Calculated properties

At the rSCAN level, Sn2PbSi5 in Cmm2 (lattice fixed to that of Sn2GeSi5) shows a calculated E_gap of 0.00 eV.
At the PBEsol level, SnSi11 in P-4m2 (ε_biax = +3% in the (001) plane) shows an atomic volume of 21.8 Å³/atom.
According to PBEsol, AgO (silver(II) oxide) in P42/mmc (ε_biax = +0.75% in the (001) plane) has a wavenumber of the lowest-lying optical phonon at the Brillouin zone centre (negative if imaginary) of 120.0 cm-1.
According to HSE06, Sc2AlN3 in P-3m1 (+1.2% strain applied along the [0001] axis) has a calculated E_gap of 1.53 eV.
At the PBEsol level, NiAuSn8 in C222 (-0.75% strain applied along the [010] axis) (remark: doubtful) shows a strain-induced change in total energy of 0.371 meV atom⁻¹.
At the PBE level, Hf3Cr3B in Fd-3m shows a max. atomic spin moment ms of 0.930 μ_B.
According to rev-vdW-DF2, Sn3Ta3C4Ge2 in P3m1 has an a-axis lattice constant of 3.394 Å, a lattice parameter c of 21.84 Å, a crystallographic density Dx of 8.326 g/cm3 and a mean nearest-neighbour distance of 2.213 Å.
According to PBE+D3(BJ), 1T-hafnium disulfide in P-3m1 (ε_biax = -1% in the (0001) plane) (remark: without LO-TO splitting) has a highest optical phonon frequency at Γ of 339 cm-1. In the lab, unstrained HfS2 (P-3m1) shows a highest zone-centre phonon of 338 cm⁻¹ (Raman at room temperature).
At the LDA level, PbGeO2 in P4mm shows an average electron effective mass of 0.29 m_0.
At the r2SCAN level, ordered Zr0.5Ti0.5O2 in Cmmm (+2.25% shear, axes [100] and [001]) shows a calculated E_gap of 2.45 eV. Experimentally, unstrained Zr0.5Ti0.5O2 (alloy, Pbcn) has a band gap of 3.65 eV (diffuse reflectance at room temperature).
At the WC level, ferroelectric lithium niobate (+2.4% strain applied along the [0001] axis) shows a calculated E_gap of 3.28 eV. In the lab, unstrained LiNbO3 (R3c) shows an optical gap of 3.8 eV (optical absorption).
At the PET-OMat-S (machine-learned potential) level, ordered In0.25Al0.75As0.25Sb0.75 in Cm shows a θD from elastic constants of 259.4 K.
According to HSE06, stannite copper cadmium tin selenide in I-42m has a calculated smallest direct gap of 0.583 eV. Experiment gives Cu2CdSnSe4 (I-42m) a band gap of 0.94 eV (stannite, direct).
At the PBE level, LaLuO3 (lanthanum lutetium oxide) in P3m1 (+1.6% axial strain along [0001] at fixed cross-section) shows a wavenumber of the lowest-lying optical phonon at the Brillouin zone centre (negative if imaginary) of 90.76 cm-1 and a mean clamped-ion dielectric constant of 4.475.
According to LDA, Mo2CoNiSi2 in R-3m (remark: doubtful: it includes the strain energy of another functional's geometry) has a formation energy of 0.02 eV per atom.
According to GW (G0W0 from PBE), CaF2 in Pmc21 (+3.38% shear strain between [100] and [010]) has a calculated smallest direct gap of 10.35 eV. Measurements on unstrained CaF2 (fluorite, Fm-3m) find a smallest direct gap of 11.7 eV (single crystal, Γ15-Γ1 interband transition, above exciton peak, reflection spectra).
At the PBEsol level, Ti2MoPtSi4 in Pm (ε_biax = +3% in the (001) plane, all other strains zero) shows a density of states within about 0.2 eV of the Fermi energy of 0.766 states/eV per atom, a strain-induced change in total energy of 28.05 meV atom⁻¹ and a half-trace of the in-plane stress tensor (compression negative) of 9.977 GPa.
According to PBEsol, delta-niobium nitride has an atomic volume of 10.4 Å³/atom. When it is measured, the volume is 10.47 Å³/atom (diffraction).
According to PBE, Co3Fe in Pm-3m (lattice fixed to that of Pt3Fe) has a density of states within about 0.2 eV of the Fermi energy of 1.247 states/eV per atom, a Fermi velocity averaged over the Fermi surface of 2.901 10⁵ m/s, a DOS spin polarization near EF of -74.33 % and a max. atomic spin moment ms of 2.940 μ_B.
According to PBEsol, Ta3Si5 in P4/mmm has a calculated E_gap of 0.00 eV.
At the PBEsol level, LaNiAsO in P4/nmm (at 4 GPa) shows an atomic volume of 16.2 Å³/atom.
According to PBE, SnSi3CGe3 in Cm has an atomic volume of 19.9 Å³/atom.
At the r2SCAN level, TaW3Mo2N6 in P3m1 (ε_biax = -1.6% in the (0001) plane) shows an a-axis lattice constant of 2.833 Å, a lattice parameter c of 17.44 Å, a crystallographic density Dx of 13.82 g/cm3, a mean nearest-neighbour distance of 2.171 Å, a d_min(Mo–first shell) of 2.194 Å and a largest Mo–ligand distance in the first coordination shell of 2.233 Å.
According to LDA, ScAlO3 (scandium aluminate) in R32 (remark: doubtful) has a hole eff. mass (directional harmonic avg.) of 1.800 m_0.
At the PBE level, RbO3Cl in R3m (remark: without LO-TO splitting) shows a highest optical phonon frequency at Γ of 877 cm-1.
At the AM05 level, a two-dimensional crystal of NbSe2 (niobium diselenide) shows an electron work function of 5.63 eV.
At the MACE-MPA-0 (machine-learned potential) level, Hf2Ta3N5 in R-3m shows an incompressibility of 318 GPa.
According to PET-MAD-S 1.6+D3(BJ) (machine-learned potential), 2H-WSe2 in P63/mmc has an atomic volume of 20.8 Å³/atom. Experiment gives it a volume of 20.15 Å³/atom (diffraction).
According to r2SCAN, WSi3C4 in P3m1 (+2.25% biaxial strain in the (0001) plane) (remark: doubtful) has a strain-induced change in total energy of 17.73 meV atom⁻¹.
According to PBE, Fe13Sn3 in Pm-3m has a density of states within about 0.4 eV of the Fermi energy of 0.868 states/eV per atom, a DOS spin polarization near EF of -24.19 % and a max. atomic spin moment ms of 2.620 μ_B.
At the PBEsol level, Cr4N3 in I4/mmm (remark: doubtful) shows a density of states within about 0.2 eV of the Fermi energy of 0.954 states/eV per atom, a DOS spin polarization near EF of 16.93 % and a max. atomic spin moment ms of 1.838 μ_B.
At the LDA level, KYGa2Sb2 in Pmm2 (at a pressure of 3 GPa) shows an atomic volume of 24.5 Å³/atom.